1. AlZrSc2N (space group P4/mmm, #123): HSE06 density of states N(E) averaged over approximately EF ± 0.2 eV 0.412 states/eV per atom
2. GaIrCaBa (space group R3m, #160): WC (remark: doubtful: it includes the strain energy of another functional's geometry) enthalpy of formation -0.4 eV atom⁻¹
3. PbSrAs (space group Cmcm, #63): MS-B86bl (remark: doubtful: it includes the strain energy of another functional's geometry) enthalpy of formation -0.6 eV atom⁻¹
4. SnZn2S4 (space group I-4, #82): GGA-PBEsol harmonic mean of the directional hole effective masses 0.386 m_e, polycrystalline shear modulus in the Voigt-Reuss-Hill approximation 24.97 GPa, polycrystalline Young's modulus (Hill) 62.54 GPa, elastic stiffness coefficient c11 62.37 GPa, elastic stiffness coefficient c12 37.11 GPa
5. GaIn2La3 (space group P-3m1, #164), +0.75% uniaxial strain along [11-20]: mBEEF calculated band-gap energy 0.0 eV
6. anatase (TiO2), +4.5% shear strain between [001] and [100]: Buckingham (force field) energy relative to the unstrained structure 1.860 meV atom⁻¹, shear stress 1.201 GPa
7. BiCuOTe (space group P4/nmm, #129), +1.5% uniaxial strain along [100], other dimensions held: r²SCAN (remark: without LO-TO splitting) highest Γ-point phonon frequency 366 cm-1
8. K2PbSeSO8 (space group R3m): r²SCAN enthalpy of formation -1.6 eV atom⁻¹
9. K4IClBr2 (space group I-4, #82), +2.25% biaxial strain in the (001) plane, other dimensions held: WC calculated band-gap energy 4.0 eV
10. Au8VNb (space group Cmmm, #65): SCAN+rVV10 density of states N(E) averaged over approximately EF ± 0.2 eV 0.398 states/eV per atom, spin polarization P close to the Fermi level -20.39 %, max. atomic spin moment ms 1.601 μB
11. Ti2PtHfS8 (space group P3m1, #156): HSE06 calculated band-gap energy 0.9 eV
12. Y2GaScN4 (space group Cmmm, #65): GGA-PBEsol minimum optical phonon frequency ω_min at the Γ point (imaginary modes negative) -130.1 cm-1
13. Sn2Al3RhTi3 (space group P-62m, #189): r²SCAN (remark: doubtful) room-temperature resistivity 311 uOhm cm
14. YBaSe2F (space group P4/mmm, #123): GGA-PBEsol average volume per atom 26 Å³/atom
15. NbHfS2Te2 (space group P3m1, #156): rVV10 average volume per atom 26 Å³/atom
16. CuSr2O2Se (space group P4/mmm, #123): PBEsol+DMFT calculated band-gap energy 0.0 eV
17. In5P3Sb2 (space group R3m, #160): HSE06 (remark: doubtful: it includes the strain energy of another functional's geometry) enthalpy of formation -0.2 eV atom⁻¹
18. RhPSe (space group P213, #198): r²SCAN calculated direct gap Eg,dir 1.674 eV
19. ZnBeSe2 (space group P3m1, #156), -3% uniaxial strain along [0001]: GGA-PBEsol average volume per atom 19 Å³/atom
20. Ga2In2Sb3As (space group P3m1, #156), +3% biaxial strain in the (0001) plane: r²SCAN+rVV10 density of states N(E) averaged over approximately EF ± 0.2 eV 0.068 states/eV per atom
21. beta-AlNi: MS-PBEl average volume per atom 12 Å³/atom [measured: volume = 11.96 Å³/atom (diffraction)]
22. In2P2S2Te5Se (space group P1), +1% uniaxial strain along [010], other dimensions held: r²SCAN (remark: doubtful) static k value 12
23. HgNbI4 (space group C2/m, #12): LDA (remark: doubtful: it relaxed to a cell whose proportions differ from the given one's by over 8%) density of states N(E) averaged over approximately EF ± 0.2 eV 0.584 states/eV per atom, polycrystalline shear modulus in the Voigt-Reuss-Hill approximation 13.59 GPa, polycrystalline Young's modulus (Hill) 34.53 GPa, Voigt-Reuss-Hill Poisson ratio ν_VRH 0.270
24. ZnTeO4 (space group P2/c, #13): PET-OMAD-S (machine-learned potential) (remark: without LO-TO splitting) highest Γ-point phonon frequency 728 cm-1
25. SrHfO3 (space group Cmcm): optPBE-vdW average volume per atom 14 Å³/atom
26. antiperovskite AlGd3C, -2.4% biaxial strain in the (001) plane: GGA-PBEsol minimum optical phonon frequency ω_min at the Γ point (imaginary modes negative) 42.04 cm-1
27. LiTiTe2 (space group P-3m1): GAM (remark: without LO-TO splitting) highest Γ-point phonon frequency 236 cm-1
28. Ga3Y4In (space group P4/mmm, #123): LDA enthalpy of formation -0.6 eV atom⁻¹
29. CaYPdAg (space group F-43m): HSE06 (remark: without LO-TO splitting) highest Γ-point phonon frequency 201 cm-1
30. Sr2AuIn3 (space group Cm): HISS calculated band-gap energy 0.0 eV
31. Hg4MgSe2Te3 (space group I-4m2, #119): r²SCAN minimum optical phonon frequency ω_min at the Γ point (imaginary modes negative) 14.24 cm-1
32. SiGe3O8 (space group P2/m, #10): TPSSh calculated band-gap energy 3.7 eV